| Compound | Symmetry | Functional | Estimated Ce³⁺ 5d→4f emission energy [eV] |
|---|---|---|---|
| melilite-type Gd₂Be₂GeO₇ | - | an estimate of Ce³⁺'s light (PBEsol ΔSCF and a learned potential's force constants, scaled to measurement) | 3.16 |
| monoclinic Ba₂SrTeO₆ | C2/m, #12 | an estimate of Ce³⁺'s light (r²SCAN+U ΔSCF and a learned potential's force constants, scaled to measurement) | 2.94 |
| monoclinic La₂O₂(SO₄) | C2/c, #15 | an estimate of Ce³⁺'s light (PBEsol ΔSCF and a learned potential's force constants, scaled to measurement) | 3.65 |
| orthorhombic CsGdMgS₃ | Cmcm, #63 | an estimate of Ce³⁺'s light (r²SCAN+U ΔSCF and a learned potential's force constants, scaled to measurement) | 2.55 |
| orthorhombic CaCl2 | Pnnm | an estimate of Ce³⁺'s light (r²SCAN+U ΔSCF and a learned potential's force constants, scaled to measurement) | 3.50 |
| rhombohedral Sr₃Al₂O₆ | R3̄, #148 | an estimate of Ce³⁺'s light (PBEsol ΔSCF and a learned potential's force constants, scaled to measurement) | 2.77 |
| KLuMgSe3 | Cmcm | an estimate of Ce³⁺'s light (r²SCAN+U ΔSCF and a learned potential's force constants, scaled to measurement) | 2.54 |
| orthorhombic Gd₃AlO₆ | Cmc2₁, #36 | an estimate of Ce³⁺'s light (r²SCAN+U ΔSCF and a learned potential's force constants, scaled to measurement) | 2.52 |
| rhombohedral RbLuO₂ | R3̄m, #166 | an estimate of Ce³⁺'s light (r²SCAN+U ΔSCF and a learned potential's force constants, scaled to measurement) | 1.80 |
| monoclinic LuYO₂(O₂) | Cm, #8 | an estimate of Ce³⁺'s light (r²SCAN+U ΔSCF and a learned potential's force constants, scaled to measurement) | 2.48 |
| monoclinic BaSc₂O₄ | C2/c, #15 | an estimate of Ce³⁺'s light (r²SCAN+U ΔSCF and a learned potential's force constants, scaled to measurement) | 2.90 |
| NaBa4Al2B8O18Cl3 | P42nm | an estimate of Ce³⁺'s light (PBEsol ΔSCF and a learned potential's force constants, scaled to measurement) | 3.68 |